Within DFT (r2SCAN), MgSn2O5 in Cmcm is found to have a lattice thermal conductivity along a at 300 K by the Boltzmann equation in r2SCAN of 11.54 W/(m K), a lattice thermal conductivity along b at 300 K by the Boltzmann equation in r2SCAN of 9.99 W/(m K), a lattice thermal conductivity along c at 300 K by the Boltzmann equation in r2SCAN of 11.99 W/(m K), a free path beyond which half of the heat is carried at 300 K by the Boltzmann equation in r2SCAN of 99.6 nm, a mean lattice thermal conductivity with one isotope of each element at 300 K by the Boltzmann equation in r2SCAN of 11.29 W/(m K) and a share of the heat-carrying phonons' scattering that is by four-phonon collisions at 300 K by the Boltzmann equation in r2SCAN of 9.1 %.

ordered CdSe0.5S0.5 in Pna21 was studied in DFT (r2SCAN), where its lattice thermal conductivity along a at 300 K by the Boltzmann equation in r2SCAN equals 7.12 W/(m K), its lattice thermal conductivity along b at 300 K by the Boltzmann equation in r2SCAN equals 6.69 W/(m K), its lattice thermal conductivity along c at 300 K by the Boltzmann equation in r2SCAN equals 7.46 W/(m K), its free path beyond which half of the heat is carried at 300 K by the Boltzmann equation in r2SCAN equals 250.4 nm, its mean lattice thermal conductivity with one isotope of each element at 300 K by the Boltzmann equation in r2SCAN equals 7.23 W/(m K) and its share of the heat-carrying phonons' scattering that is by four-phonon collisions at 300 K by the Boltzmann equation in r2SCAN equals 33.7 %.

PtHfO4 in Pmn21 was studied in DFT (r2SCAN), where its lattice thermal conductivity along a at 300 K by the Boltzmann equation in r2SCAN equals 39.30 W/(m K), its lattice thermal conductivity along b at 300 K by the Boltzmann equation in r2SCAN equals 18.88 W/(m K), its lattice thermal conductivity along c at 300 K by the Boltzmann equation in r2SCAN equals 21.14 W/(m K), its free path beyond which half of the heat is carried at 300 K by the Boltzmann equation in r2SCAN equals 88.5 nm, its mean lattice thermal conductivity with one isotope of each element at 300 K by the Boltzmann equation in r2SCAN equals 26.61 W/(m K) and its share of the heat-carrying phonons' scattering that is by four-phonon collisions at 300 K by the Boltzmann equation in r2SCAN equals 3.1 %.

Within r2SCAN+rVV10, BeSeO4 in P3121 is found to have a lattice thermal conductivity along a at 300 K by the Boltzmann equation in r2SCAN of 5.15 W/(m K), a lattice thermal conductivity along b at 300 K by the Boltzmann equation in r2SCAN of 5.15 W/(m K), a lattice thermal conductivity along c at 300 K by the Boltzmann equation in r2SCAN of 9.70 W/(m K), a free path beyond which half of the heat is carried at 300 K by the Boltzmann equation in r2SCAN of 52.7 nm, a mean lattice thermal conductivity with one isotope of each element at 300 K by the Boltzmann equation in r2SCAN of 6.71 W/(m K) and a share of the heat-carrying phonons' scattering that is by four-phonon collisions at 300 K by the Boltzmann equation in r2SCAN of 17.7 %.

Within DFT (r2SCAN), LaSn6Ru3IrTe6 in R3 is found to have a lattice thermal conductivity along a at 300 K by the Boltzmann equation in r2SCAN of 1.68 W/(m K), a lattice thermal conductivity along b at 300 K by the Boltzmann equation in r2SCAN of 1.68 W/(m K), a lattice thermal conductivity along c at 300 K by the Boltzmann equation in r2SCAN of 1.86 W/(m K), a free path beyond which half of the heat is carried at 300 K by the Boltzmann equation in r2SCAN of 48.0 nm, a mean lattice thermal conductivity with one isotope of each element at 300 K by the Boltzmann equation in r2SCAN of 1.77 W/(m K) and a share of the heat-carrying phonons' scattering that is by four-phonon collisions at 300 K by the Boltzmann equation in r2SCAN of 7.0 %.

Within r2SCAN+rVV10, BeCl2 in I-42d is found to have a lattice thermal conductivity along a at 300 K by the Boltzmann equation in r2SCAN of 4.53 W/(m K), a lattice thermal conductivity along b at 300 K by the Boltzmann equation in r2SCAN of 4.53 W/(m K), a lattice thermal conductivity along c at 300 K by the Boltzmann equation in r2SCAN of 6.10 W/(m K), a free path beyond which half of the heat is carried at 300 K by the Boltzmann equation in r2SCAN of 14.7 nm, a mean lattice thermal conductivity with one isotope of each element at 300 K by the Boltzmann equation in r2SCAN of 5.19 W/(m K) and a share of the heat-carrying phonons' scattering that is by four-phonon collisions at 300 K by the Boltzmann equation in r2SCAN of 10.0 %.

half-Heusler SnNiZr in F-43m was studied in DFT (r2SCAN), where its lattice thermal conductivity along a at 300 K by the Boltzmann equation in r2SCAN equals 17.89 W/(m K), its lattice thermal conductivity along b at 300 K by the Boltzmann equation in r2SCAN equals 17.89 W/(m K), its lattice thermal conductivity along c at 300 K by the Boltzmann equation in r2SCAN equals 17.89 W/(m K), its free path beyond which half of the heat is carried at 300 K by the Boltzmann equation in r2SCAN equals 47.3 nm, its mean lattice thermal conductivity with one isotope of each element at 300 K by the Boltzmann equation in r2SCAN equals 19.95 W/(m K) and its share of the heat-carrying phonons' scattering that is by four-phonon collisions at 300 K by the Boltzmann equation in r2SCAN equals 4.0 %. In experiments on it, the thermal conductivity is 11.4 W/(m K) (half-Heusler, 298 K) and the thermal conductivity is 11.14 W/(m K) (half-Heusler, 298 K).

ordered InAs0.25P0.75 in P-43m was studied in r2SCAN+rVV10, where its lattice thermal conductivity along a at 300 K by the Boltzmann equation in r2SCAN equals 41.22 W/(m K), its lattice thermal conductivity along b at 300 K by the Boltzmann equation in r2SCAN equals 41.22 W/(m K), its lattice thermal conductivity along c at 300 K by the Boltzmann equation in r2SCAN equals 41.22 W/(m K), its free path beyond which half of the heat is carried at 300 K by the Boltzmann equation in r2SCAN equals 763.8 nm, its mean lattice thermal conductivity with one isotope of each element at 300 K by the Boltzmann equation in r2SCAN equals 41.38 W/(m K) and its share of the heat-carrying phonons' scattering that is by four-phonon collisions at 300 K by the Boltzmann equation in r2SCAN equals 29.5 %.

Within DFT (r2SCAN), GaN in P42/mnm is found to have a lattice thermal conductivity along a at 300 K by the Boltzmann equation in r2SCAN of 138.32 W/(m K), a lattice thermal conductivity along b at 300 K by the Boltzmann equation in r2SCAN of 138.32 W/(m K), a lattice thermal conductivity along c at 300 K by the Boltzmann equation in r2SCAN of 198.89 W/(m K), a free path beyond which half of the heat is carried at 300 K by the Boltzmann equation in r2SCAN of 766.8 nm, a mean lattice thermal conductivity with one isotope of each element at 300 K by the Boltzmann equation in r2SCAN of 170.56 W/(m K) and a share of the heat-carrying phonons' scattering that is by four-phonon collisions at 300 K by the Boltzmann equation in r2SCAN of 4.4 %. Experiment gives GaN (P63mc) a thermal conductivity of 2 W/(cm K) (single crystal, 1e+18 carriers per cm³, in the basal plane, 298 K, n-type, laser flash) and a thermal conductivity of 200 W/(m K) (along c).

Within r2SCAN+rVV10, PtRh3Y3LaSbTe3 in R3m is found to have a lattice thermal conductivity along a at 300 K by the Boltzmann equation in r2SCAN of 3.63 W/(m K), a lattice thermal conductivity along b at 300 K by the Boltzmann equation in r2SCAN of 3.63 W/(m K), a lattice thermal conductivity along c at 300 K by the Boltzmann equation in r2SCAN of 1.95 W/(m K), a free path beyond which half of the heat is carried at 300 K by the Boltzmann equation in r2SCAN of 25.1 nm, a mean lattice thermal conductivity with one isotope of each element at 300 K by the Boltzmann equation in r2SCAN of 3.08 W/(m K) and a share of the heat-carrying phonons' scattering that is by four-phonon collisions at 300 K by the Boltzmann equation in r2SCAN of 6.0 %.

Within r2SCAN+rVV10, MgCdI4 in R-3m is found to have a lattice thermal conductivity along a at 300 K by the Boltzmann equation in r2SCAN of 1.97 W/(m K), a lattice thermal conductivity along b at 300 K by the Boltzmann equation in r2SCAN of 1.97 W/(m K), a lattice thermal conductivity along c at 300 K by the Boltzmann equation in r2SCAN of 0.34 W/(m K), a free path beyond which half of the heat is carried at 300 K by the Boltzmann equation in r2SCAN of 11.8 nm, a mean lattice thermal conductivity with one isotope of each element at 300 K by the Boltzmann equation in r2SCAN of 1.43 W/(m K) and a share of the heat-carrying phonons' scattering that is by four-phonon collisions at 300 K by the Boltzmann equation in r2SCAN of 9.6 %.

Al2Fe3Si3 in P-1 was studied in DFT (r2SCAN), where its lattice thermal conductivity along a at 300 K by the Boltzmann equation in r2SCAN equals 10.80 W/(m K), its lattice thermal conductivity along b at 300 K by the Boltzmann equation in r2SCAN equals 11.87 W/(m K), its lattice thermal conductivity along c at 300 K by the Boltzmann equation in r2SCAN equals 11.05 W/(m K), its free path beyond which half of the heat is carried at 300 K by the Boltzmann equation in r2SCAN equals 50.4 nm, its mean lattice thermal conductivity with one isotope of each element at 300 K by the Boltzmann equation in r2SCAN equals 11.47 W/(m K) and its share of the heat-carrying phonons' scattering that is by four-phonon collisions at 300 K by the Boltzmann equation in r2SCAN equals 3.0 %.

Within DFT (r2SCAN), YAsO4 in P21/c is found to have a lattice thermal conductivity along a at 300 K by the Boltzmann equation in r2SCAN of 3.08 W/(m K), a lattice thermal conductivity along b at 300 K by the Boltzmann equation in r2SCAN of 3.00 W/(m K), a lattice thermal conductivity along c at 300 K by the Boltzmann equation in r2SCAN of 3.32 W/(m K), a free path beyond which half of the heat is carried at 300 K by the Boltzmann equation in r2SCAN of 11.1 nm, a mean lattice thermal conductivity with one isotope of each element at 300 K by the Boltzmann equation in r2SCAN of 3.13 W/(m K) and a share of the heat-carrying phonons' scattering that is by four-phonon collisions at 300 K by the Boltzmann equation in r2SCAN of 8.0 %.

Sn2PbGeTe4 in Cm was studied in r2SCAN+rVV10, where its lattice thermal conductivity along a at 300 K by the Boltzmann equation in r2SCAN equals 0.69 W/(m K), its lattice thermal conductivity along b at 300 K by the Boltzmann equation in r2SCAN equals 1.01 W/(m K), its lattice thermal conductivity along c at 300 K by the Boltzmann equation in r2SCAN equals 0.87 W/(m K), its free path beyond which half of the heat is carried at 300 K by the Boltzmann equation in r2SCAN equals 8.0 nm, its mean lattice thermal conductivity with one isotope of each element at 300 K by the Boltzmann equation in r2SCAN equals 0.84 W/(m K) and its share of the heat-carrying phonons' scattering that is by four-phonon collisions at 300 K by the Boltzmann equation in r2SCAN equals 16.4 %.

Within DFT (r2SCAN), Zn2OSe in I-42d is found to have a lattice thermal conductivity along a at 300 K by the Boltzmann equation in r2SCAN of 10.82 W/(m K), a lattice thermal conductivity along b at 300 K by the Boltzmann equation in r2SCAN of 10.82 W/(m K), a lattice thermal conductivity along c at 300 K by the Boltzmann equation in r2SCAN of 12.27 W/(m K), a free path beyond which half of the heat is carried at 300 K by the Boltzmann equation in r2SCAN of 94.0 nm, a mean lattice thermal conductivity with one isotope of each element at 300 K by the Boltzmann equation in r2SCAN of 11.80 W/(m K) and a share of the heat-carrying phonons' scattering that is by four-phonon collisions at 300 K by the Boltzmann equation in r2SCAN of 9.7 %.

Within r2SCAN+rVV10, Al4AgK3O8 in P21 is found to have a lattice thermal conductivity along a at 300 K by the Boltzmann equation in r2SCAN of 1.37 W/(m K), a lattice thermal conductivity along b at 300 K by the Boltzmann equation in r2SCAN of 1.52 W/(m K), a lattice thermal conductivity along c at 300 K by the Boltzmann equation in r2SCAN of 1.38 W/(m K), a free path beyond which half of the heat is carried at 300 K by the Boltzmann equation in r2SCAN of 1.0 nm, a mean lattice thermal conductivity with one isotope of each element at 300 K by the Boltzmann equation in r2SCAN of 1.42 W/(m K) and a share of the heat-carrying phonons' scattering that is by four-phonon collisions at 300 K by the Boltzmann equation in r2SCAN of 18.4 %.

Within DFT (r2SCAN), MoLa6O12 in R-3 is found to have a lattice thermal conductivity along a at 300 K by the Boltzmann equation in r2SCAN of 2.81 W/(m K), a lattice thermal conductivity along b at 300 K by the Boltzmann equation in r2SCAN of 2.81 W/(m K), a lattice thermal conductivity along c at 300 K by the Boltzmann equation in r2SCAN of 3.69 W/(m K), a free path beyond which half of the heat is carried at 300 K by the Boltzmann equation in r2SCAN of 42.4 nm, a mean lattice thermal conductivity with one isotope of each element at 300 K by the Boltzmann equation in r2SCAN of 3.11 W/(m K) and a share of the heat-carrying phonons' scattering that is by four-phonon collisions at 300 K by the Boltzmann equation in r2SCAN of 5.5 %.

Within r2SCAN+rVV10, In7Ir9S24 in C2/m is found to have a lattice thermal conductivity along a at 300 K by the Boltzmann equation in r2SCAN of 8.24 W/(m K), a lattice thermal conductivity along b at 300 K by the Boltzmann equation in r2SCAN of 9.72 W/(m K), a lattice thermal conductivity along c at 300 K by the Boltzmann equation in r2SCAN of 9.87 W/(m K), a free path beyond which half of the heat is carried at 300 K by the Boltzmann equation in r2SCAN of 172.8 nm, a mean lattice thermal conductivity with one isotope of each element at 300 K by the Boltzmann equation in r2SCAN of 9.43 W/(m K) and a share of the heat-carrying phonons' scattering that is by four-phonon collisions at 300 K by the Boltzmann equation in r2SCAN of 4.0 %.

Within DFT (r2SCAN), verbeekite (PdSe2) is found to have a lattice thermal conductivity along a at 300 K by the Boltzmann equation in r2SCAN of 8.52 W/(m K), a lattice thermal conductivity along b at 300 K by the Boltzmann equation in r2SCAN of 4.92 W/(m K), a lattice thermal conductivity along c at 300 K by the Boltzmann equation in r2SCAN of 10.97 W/(m K), a free path beyond which half of the heat is carried at 300 K by the Boltzmann equation in r2SCAN of 47.8 nm, a mean lattice thermal conductivity with one isotope of each element at 300 K by the Boltzmann equation in r2SCAN of 8.61 W/(m K) and a share of the heat-carrying phonons' scattering that is by four-phonon collisions at 300 K by the Boltzmann equation in r2SCAN of 8.0 %. Experiment gives PdSe2 (Pbca) a thermal conductivity of 25.35 W/(m K) (nanostructure, 7.2 nm, in the basal plane, 295 K, micro-Raman thermometry).

TiAlScBeO6 in P21/c was studied in DFT (r2SCAN), where its lattice thermal conductivity along a at 300 K by the Boltzmann equation in r2SCAN equals 8.51 W/(m K), its lattice thermal conductivity along b at 300 K by the Boltzmann equation in r2SCAN equals 7.23 W/(m K), its lattice thermal conductivity along c at 300 K by the Boltzmann equation in r2SCAN equals 8.07 W/(m K), its free path beyond which half of the heat is carried at 300 K by the Boltzmann equation in r2SCAN equals 46.4 nm, its mean lattice thermal conductivity with one isotope of each element at 300 K by the Boltzmann equation in r2SCAN equals 7.95 W/(m K) and its share of the heat-carrying phonons' scattering that is by four-phonon collisions at 300 K by the Boltzmann equation in r2SCAN equals 3.5 %.

Within DFT (r2SCAN), BiZn2Sb3 in P21/c is found to have a lattice thermal conductivity along a at 300 K by the Boltzmann equation in r2SCAN of 3.37 W/(m K), a lattice thermal conductivity along b at 300 K by the Boltzmann equation in r2SCAN of 3.71 W/(m K), a lattice thermal conductivity along c at 300 K by the Boltzmann equation in r2SCAN of 6.11 W/(m K), a free path beyond which half of the heat is carried at 300 K by the Boltzmann equation in r2SCAN of 108.6 nm, a mean lattice thermal conductivity with one isotope of each element at 300 K by the Boltzmann equation in r2SCAN of 4.37 W/(m K) and a share of the heat-carrying phonons' scattering that is by four-phonon collisions at 300 K by the Boltzmann equation in r2SCAN of 12.9 %.

Within r2SCAN+rVV10, SnGa2CdP4 in Pc is found to have a lattice thermal conductivity along a at 300 K by the Boltzmann equation in r2SCAN of 25.45 W/(m K), a lattice thermal conductivity along b at 300 K by the Boltzmann equation in r2SCAN of 21.97 W/(m K), a lattice thermal conductivity along c at 300 K by the Boltzmann equation in r2SCAN of 22.91 W/(m K), a free path beyond which half of the heat is carried at 300 K by the Boltzmann equation in r2SCAN of 461.8 nm, a mean lattice thermal conductivity with one isotope of each element at 300 K by the Boltzmann equation in r2SCAN of 24.99 W/(m K) and a share of the heat-carrying phonons' scattering that is by four-phonon collisions at 300 K by the Boltzmann equation in r2SCAN of 14.1 %.

Within DFT (r2SCAN), rhombohedral Al4C3 in R-3m is found to have a lattice thermal conductivity along a at 300 K by the Boltzmann equation in r2SCAN of 28.55 W/(m K), a lattice thermal conductivity along b at 300 K by the Boltzmann equation in r2SCAN of 28.55 W/(m K), a lattice thermal conductivity along c at 300 K by the Boltzmann equation in r2SCAN of 28.27 W/(m K), a free path beyond which half of the heat is carried at 300 K by the Boltzmann equation in r2SCAN of 53.7 nm, a mean lattice thermal conductivity with one isotope of each element at 300 K by the Boltzmann equation in r2SCAN of 28.50 W/(m K) and a share of the heat-carrying phonons' scattering that is by four-phonon collisions at 300 K by the Boltzmann equation in r2SCAN of 4.0 %.

Within r2SCAN+rVV10, Mg(OH)Br in P63mc is found to have a lattice thermal conductivity along a at 300 K by the Boltzmann equation in r2SCAN of 6.68 W/(m K), a lattice thermal conductivity along b at 300 K by the Boltzmann equation in r2SCAN of 6.68 W/(m K), a lattice thermal conductivity along c at 300 K by the Boltzmann equation in r2SCAN of 2.67 W/(m K), a free path beyond which half of the heat is carried at 300 K by the Boltzmann equation in r2SCAN of 16.6 nm, a mean lattice thermal conductivity with one isotope of each element at 300 K by the Boltzmann equation in r2SCAN of 5.39 W/(m K) and a share of the heat-carrying phonons' scattering that is by four-phonon collisions at 300 K by the Boltzmann equation in r2SCAN of 9.0 %.

half-Heusler AlLiSi was studied in DFT (r2SCAN), where its lattice thermal conductivity along a at 300 K by the Boltzmann equation in r2SCAN equals 20.19 W/(m K), its lattice thermal conductivity along b at 300 K by the Boltzmann equation in r2SCAN equals 20.19 W/(m K), its lattice thermal conductivity along c at 300 K by the Boltzmann equation in r2SCAN equals 20.19 W/(m K), its free path beyond which half of the heat is carried at 300 K by the Boltzmann equation in r2SCAN equals 34.9 nm, its mean lattice thermal conductivity with one isotope of each element at 300 K by the Boltzmann equation in r2SCAN equals 20.75 W/(m K) and its share of the heat-carrying phonons' scattering that is by four-phonon collisions at 300 K by the Boltzmann equation in r2SCAN equals 5.0 %.

MgIn2Se4 in R-3m was studied in r2SCAN+rVV10, where its lattice thermal conductivity along a at 300 K by the Boltzmann equation in r2SCAN equals 8.90 W/(m K), its lattice thermal conductivity along b at 300 K by the Boltzmann equation in r2SCAN equals 8.90 W/(m K), its lattice thermal conductivity along c at 300 K by the Boltzmann equation in r2SCAN equals 1.45 W/(m K), its free path beyond which half of the heat is carried at 300 K by the Boltzmann equation in r2SCAN equals 47.8 nm, its mean lattice thermal conductivity with one isotope of each element at 300 K by the Boltzmann equation in r2SCAN equals 6.52 W/(m K) and its share of the heat-carrying phonons' scattering that is by four-phonon collisions at 300 K by the Boltzmann equation in r2SCAN equals 15.0 %.

AuKO2 in Cmce was studied in DFT (r2SCAN), where its lattice thermal conductivity along a at 300 K by the Boltzmann equation in r2SCAN equals 3.99 W/(m K), its lattice thermal conductivity along b at 300 K by the Boltzmann equation in r2SCAN equals 1.64 W/(m K), its lattice thermal conductivity along c at 300 K by the Boltzmann equation in r2SCAN equals 2.25 W/(m K), its free path beyond which half of the heat is carried at 300 K by the Boltzmann equation in r2SCAN equals 22.6 nm, its mean lattice thermal conductivity with one isotope of each element at 300 K by the Boltzmann equation in r2SCAN equals 2.63 W/(m K) and its share of the heat-carrying phonons' scattering that is by four-phonon collisions at 300 K by the Boltzmann equation in r2SCAN equals 13.7 %.

Be2SnGeP4 in P2221 was studied in DFT (r2SCAN), where its lattice thermal conductivity along a at 300 K by the Boltzmann equation in r2SCAN equals 37.57 W/(m K), its lattice thermal conductivity along b at 300 K by the Boltzmann equation in r2SCAN equals 31.85 W/(m K), its lattice thermal conductivity along c at 300 K by the Boltzmann equation in r2SCAN equals 36.76 W/(m K), its free path beyond which half of the heat is carried at 300 K by the Boltzmann equation in r2SCAN equals 436.9 nm, its mean lattice thermal conductivity with one isotope of each element at 300 K by the Boltzmann equation in r2SCAN equals 41.79 W/(m K) and its share of the heat-carrying phonons' scattering that is by four-phonon collisions at 300 K by the Boltzmann equation in r2SCAN equals 5.4 %.

Within r2SCAN+rVV10, In2Ag2Te3Se in C2 is found to have a lattice thermal conductivity along a at 300 K by the Boltzmann equation in r2SCAN of 1.16 W/(m K), a lattice thermal conductivity along b at 300 K by the Boltzmann equation in r2SCAN of 1.07 W/(m K), a lattice thermal conductivity along c at 300 K by the Boltzmann equation in r2SCAN of 1.11 W/(m K), a free path beyond which half of the heat is carried at 300 K by the Boltzmann equation in r2SCAN of 51.2 nm, a mean lattice thermal conductivity with one isotope of each element at 300 K by the Boltzmann equation in r2SCAN of 1.11 W/(m K) and a share of the heat-carrying phonons' scattering that is by four-phonon collisions at 300 K by the Boltzmann equation in r2SCAN of 29.2 %.

rock-salt SrTe was studied in r2SCAN+rVV10, where its lattice thermal conductivity along a at 300 K by the Boltzmann equation in r2SCAN equals 11.19 W/(m K), its lattice thermal conductivity along b at 300 K by the Boltzmann equation in r2SCAN equals 11.19 W/(m K), its lattice thermal conductivity along c at 300 K by the Boltzmann equation in r2SCAN equals 11.19 W/(m K), its free path beyond which half of the heat is carried at 300 K by the Boltzmann equation in r2SCAN equals 33.8 nm, its mean lattice thermal conductivity with one isotope of each element at 300 K by the Boltzmann equation in r2SCAN equals 11.64 W/(m K) and its share of the heat-carrying phonons' scattering that is by four-phonon collisions at 300 K by the Boltzmann equation in r2SCAN equals 16.2 %.

Within r2SCAN+rVV10, LiZr2RhIrCuSn2 in P-4m2 (remark: without scattering by electrons) is found to have a lattice thermal conductivity along a at 300 K by the Boltzmann equation in r2SCAN of 1.68 W/(m K), a lattice thermal conductivity along b at 300 K by the Boltzmann equation in r2SCAN of 1.68 W/(m K), a lattice thermal conductivity along c at 300 K by the Boltzmann equation in r2SCAN of 1.47 W/(m K), a mean lattice thermal conductivity with one isotope of each element at 300 K by the Boltzmann equation in r2SCAN of 1.61 W/(m K) and a lattice thermal conductivity in its best direction at 300 K by the Boltzmann equation in r2SCAN of 1.68 W/(m K).

Nb2Au3Cu3Se8 in P-43m was studied in DFT (r2SCAN), where its lattice thermal conductivity along a at 300 K by the Boltzmann equation in r2SCAN equals 0.67 W/(m K), its lattice thermal conductivity along b at 300 K by the Boltzmann equation in r2SCAN equals 0.67 W/(m K), its lattice thermal conductivity along c at 300 K by the Boltzmann equation in r2SCAN equals 0.67 W/(m K), its free path beyond which half of the heat is carried at 300 K by the Boltzmann equation in r2SCAN equals 76.7 nm, its mean lattice thermal conductivity with one isotope of each element at 300 K by the Boltzmann equation in r2SCAN equals 0.67 W/(m K) and its share of the heat-carrying phonons' scattering that is by four-phonon collisions at 300 K by the Boltzmann equation in r2SCAN equals 26.4 %.